Calculated properties

Measurements on CdTe (P63mc) find a band gap of 1.47 eV (film, UV-Vis absorption). Measurements on unstrained CdTe (zincblende, F-43m) find a hole mass of 0.66 m_e (77 K). HSE06 predicts that hexagonal cadmium telluride (strained +3.6% in shear between [11$\bar{2}$0] and [1$\bar{1}$00]) has a computed smallest valence-to-conduction band gap at the same k-point of 1.465 eV, a reciprocal of the direction-averaged inverse hole effective mass of 0.268 m0, an energy difference ΔE with respect to the unstrained lattice of 1.960 meV/atom and a tangential stress of 0.495 GPa.